Pb2FeNbO6 (Pmm2), spins ferromagnetic | LDA+U | calculated E$_g$ 0.5 eV; vs experimental value: PbFe0.5Nb0.5O3 (perovskite, Cm): band gap = 2.67 eV (ceramic)